{"formula": "Th2TaOs5B2O2", "sg": "I4/mmm", "xc": "r2SCAN meta-GGA", "shear modulus [GPa]": 86, "Young's modulus E [GPa]": 228}
{"formula": "MgFe2O4", "sg": "Fd-3m", "xc": "r2SCAN+U", "shear modulus [GPa]": 74, "Young's modulus E [GPa]": 194, "lab value": "MgFe2O4 (alloy, Fd-3m): shear modulus 80.1 GPa (ultrasonics at 300 MPa)"}
{"formula": "V33Cr3B16As6", "sg": "I4, No. 79", "xc": "r2SCAN meta-GGA", "shear modulus [GPa]": 187.8, "Young's modulus E [GPa]": 449}
{"formula": "HfPdGe", "sg": "P63mc", "xc": "r2SCAN meta-GGA", "shear modulus [GPa]": 62, "Young's modulus E [GPa]": 164}